Computed values

With SCAN, we obtain for Fe₂Co₂PtNi in #99 (remark: doubtful: the k-mesh, or the interpolation on it, may be too coarse) a D(E) averaged from about 0.2 eV below to about 0.2 eV above E_F of 0.541 states/eV per atom and a spin polarization near E_F of -50.65 %.
Calculations on Ca₂AlTaO₆ in #123 with DFT (PBE) yield a G_Hill of 102.9 GPa, an isotropic Young's modulus in the Voigt–Reuss–Hill (VRH) scheme of 258.5 GPa, an elastic stiffness constant C11 of 375.5 GPa, an elastic stiffness constant C12 of 88.71 GPa and an elastic stiffness constant C13 of 93.75 GPa.
Calculations on rock-salt LaS in Fm-3m with MACE-MPA-0 (machine-learned potential) yield a K_0 of 81 GPa. In experiments on LaS (Fm-3m), the bulk modulus is 83 GPa (fcc).
Calculations on alpha-HfNBr (at 2 GPa) with optB88-vdW yield a V/N of 20.1 Å^3/atom. When HfNBr (Pmmn) at ambient pressure is measured, the volume is 21.12 Å³/atom (diffraction).
Calculations on Ga₂Al₂PAs₃ in #8 (uniaxial [100] strain of -1%) with DFT (r2SCAN) yield a calculated minimum vertical band gap of 1.441 eV.
With DFT (r2SCAN), we obtain for ordered W₀.₅Mo₀.₅O₃ in #74 (at 1.5 GPa) a longest Mo–neighbour distance in the first coordination sphere of 1.893 Å and a relative volume change of -1.126 %.
With DFT (PBE), we obtain for NaBiSn₂O₆ in #99 (at 4.5 GPa) an electron band mass of 0.28 m₀.
With DFT (PBE), we obtain for YScAlN3 in I4mm a m_h* (harmonic average over directions) of 0.407 m₀.
With RPBE, we obtain for LaRhSi₃ in #107 a V/N of 18.5 Å^3/atom.
Calculations on In₅GaN₆ in #156 with PET-MAD-S 1.6 (machine-learned potential) yield a V/N of 14.9 Å^3/atom.
With PET-MAD-S 1.6 (machine-learned potential), we obtain for Nb₂AgCu in #99 a G_Hill of 27.25 GPa, an isotropic Young's modulus in the Voigt–Reuss–Hill (VRH) scheme of 76.76 GPa, an elastic stiffness constant C11 of 161.6 GPa, an elastic stiffness constant C12 of 159.1 GPa, an elastic stiffness constant C13 of 102.6 GPa and an elastic stiffness constant C33 of 208.2 GPa.
Calculations on ordered Sn₀.₅Si₀.₅O₂ in #4 (uniaxial [100] strain of +2.4%) with DFT (r2SCAN) yield an electron band mass of 0.54 m₀.
Calculations on In₃PAs₂ in #25 (ε_biax = -2% in the (001) plane) with hybrid DFT (HSE06) yield a calculated minimum vertical band gap of 0.687 eV. When unstrained In3PAs2 (alloy, F-43m) is measured, the band gap is 0.7 eV (0 K, transmission edge and photoluminescence).
With r2SCAN+rVV10, we obtain for a 2D form of ordered VS₁.₅Se₀.₅ (in-plane strain: +4%, biaxial) a net magnetization of 0.33 μB per atom.
Calculations on ordered Si₀.₅Ge₀.₅ in #187 (ε_biax = +2.4% in the (10-10) plane) with DFT (LDA) (remark: without LO-TO splitting) yield a highest phonon wavenumber at q = 0 (without LO–TO splitting) of 480 cm^-1. In experiments on Si0.5Ge0.5 (diamond-type random alloy, Fd-3m), the highest zone-centre phonon is 490 cm⁻¹ (film, 300 K, Raman scattering).
With DFT (PBEsol), we obtain for BaPbZr₂S₆ in #123 a V/N of 24.4 Å^3/atom.